First-principles data

DFT-PBEsol gives InAl₂Fe₃Co₆ [Immm, no. 71] (uniaxial strain ε = -1.5% along [100]) a calculated band gap of 0.0 eV. HSEsol gives Al₄CoRh₂Ag [R-3m, no. 166] a calculated band gap of 0.0 eV. DFT-HSE06 predicts that Al₃Co₂Cu [I4/mmm, no. 139] (sheared by +4.5% between the [100] and [001] axes) has a calculated band gap of 0.0 eV. DFT-r2SCAN gives Pd4In3Sn2 [C2/m] a calculated band gap of 0.0 eV. DFT-r2SCAN gives Mn2FeIr2CoGa2 [P-4m2] a calculated band gap of 0.0 eV. rVV10 predicts that SnF4 [C2/c] (at 2 GPa) has a calculated band gap of 2.8 eV. DFT-HSE06 predicts that ZnSnSi₂O₆ [R3, no. 146] has a calculated band gap of 3.8 eV. rev-vdW-DF2 gives Sn₂InNi₅ [R3m, no. 160] (under an applied pressure of 2 GPa) a calculated band gap of 0.0 eV. M08-HX gives C₄H₇BrINS₂ [Cc, no. 9] (uniaxial strain ε = -1.5% along [100]) a calculated band gap of 6.0 eV. r²SCAN+SOC predicts that Zn₂MoTi₃ [Cmmm, no. 65] has a calculated band gap of 0.0 eV. HISS gives Fe2Al3Ga [Fd-3m] (on the lattice of Fe2Al3Si) a calculated band gap of 0.0 eV. PBEsol+DMFT predicts that AlFeRuCu [F-43m, no. 216] has a calculated band gap of 0.0 eV. HSE06+D3 gives CF₂OS [P2₁/c, no. 14] (-0.75% isotropic strain within the (010) plane) a calculated band gap of 5.0 eV. DFT-r2SCAN gives Pt₂Mo [P6/mmm, no. 191] a calculated band gap of 0.0 eV. DFT-HSE06 predicts that Ru₃Te₂ [R32, no. 155] has a calculated band gap of 0.0 eV. DFT-PBEsol gives Be₄CsAs₃ [P4/mmm, no. 123] (with the lattice vectors of CsBe₄P₃) (remark: doubtful: the gap is so narrow that the bands may be crossed or inverted) a calculated band gap of 0.1 eV. DFT-HSE06 predicts that CO2 [Cmce] (at 0.5 GPa) has a calculated band gap of 8.5 eV. MS-PBEl gives CoIrHfSc [F-43m, no. 216] (-2% isotropic strain within the (110) plane) a calculated band gap of 0.0 eV. HSE06@PBE gives K3SbBr6 [Fm-3m] a calculated band gap of 3.6 eV. DFT-HSE06 gives Cd₂Pb₄O₄BrCl₃ [P1, no. 1] (-1.5% isotropic strain within the (010) plane) a calculated band gap of 3.3 eV. DFT-PBEsol gives Rb2FeSe2O6 [R-3m] a calculated band gap of 0.2 eV. PBEsol0 predicts that strontium orthostannate [P4₂/ncm, no. 138] (uniaxial strain ε = +0.5% along [001]) has a calculated band gap of 5.2 eV. When unstrained Sr2SnO4 (Cmce) is measured, the optical gap is 4.6 eV (roughly, at an unstated temperature, by optical absorption). r²SCANh predicts that WInN₃ [Pmc2₁, no. 26] has a calculated band gap of 1.7 eV. HSE12s predicts that Al₉NiRu₂Nb₄ [P4mm, no. 99] has a calculated band gap of 0.0 eV. optPBE-vdW predicts that InFe₂Y₂ [Cmmm, no. 65] has a calculated band gap of 0.0 eV. DFT-r2SCAN gives Ti2PtNiSi2 [R3m] a calculated band gap of 1.0 eV. r²SCAN+D3(BJ) gives zirconium trisulfide [Cmcm, no. 63] a calculated band gap of 1.3 eV. Measurements on ZrS3 (ZrSe3 type, P21/m) find an optical gap of 2.2 eV (optical absorption). DFT-r2SCAN predicts that CdHgAgSiS₄ [I-4, no. 82] has a calculated band gap of 0.0 eV. BEEF-vdW predicts that Mo₂CrSiN₂ [P4mm, no. 99] has a calculated band gap of 0.0 eV. HSE12s predicts that In2Ga2Te3S [Cm] (remark: doubtful: the cells may differ in a second way, such as a distortion that only some of them made, so their differences needn't come from the stated change) has a calculated band gap of 0.4 eV. DFT-HSE06 gives CaY2TiP4 [P2/m] a calculated band gap of 0.0 eV. rVV10 predicts that C₁₄H₁₄N₄S₄ [P-1, no. 2] has a calculated band gap of 0.0 eV.